Calculated properties

| Formula | Symmetry | System | Functional | Remark | Result | measured |
|---|---|---|---|---|---|---|
| TaWCN | P31m | - | PET-OMAD-S (machine-learned potential) | - | second-order elastic constant C44 221.1 GPa; νH 0.233; longitudinal sound speed in the polycrystalline material 6.441 km/s; shear sound speed (polycrystalline) 3.798 km/s; θD from the mean sound velocity 571.8 K | - |
| orthorhombic Cs₄GaVAs₄ | I222, No. 23 | -2.4% biaxial strain in the (010) plane | LDA | - | net magnetization 0.0 μ_B/atom | - |
| monoclinic GaB₂N₂Sb | Cm, No. 8 | - | optB88-vdW | - | density of electronic states g(E) within roughly 0.2 eV on either side of the Fermi level 0.305 states/eV per atom | - |
| BiSbSe3 | - | sheet | WC | doubtful | electron affinity 5.0 eV | - |
| cubic Ru₂Cu | Fm3̄m, No. 225 | on the lattice of Al2Cu | MS2 | - | calculated VBM–CBM gap 0.0 eV | - |
| paraelectric CsH₂PO₄ | - | +2.25% shear strain between [001] and [010] | PBEsol | - | electron effective mass m* 0.47 m_e | - |
| Sr6GaN5 | P63/mcm | +3% biaxial strain in the (0001) plane | PBEsol | - | cell length a 6.829 Å; lattice constant c 12.75 Å; theoretical density 4.293 g cm⁻³; avg. NN distance rNN 2.370 Å; shortest Sr–X distance (X in the first shell) 2.598 Å; maximum distance from Sr to its first-shell neighbors 2.653 Å | unstrained Sr6GaN5 (P63/mcm): a = 6.667, c = 13 Å (173 K, diffraction) |
| monoclinic AuTlI₄ | P2₁/c, No. 14 | +1% biaxial strain in the (001) plane | rev-vdW-DF2 | - | maximum distance from I to its first-shell neighbors 2.698 Å | - |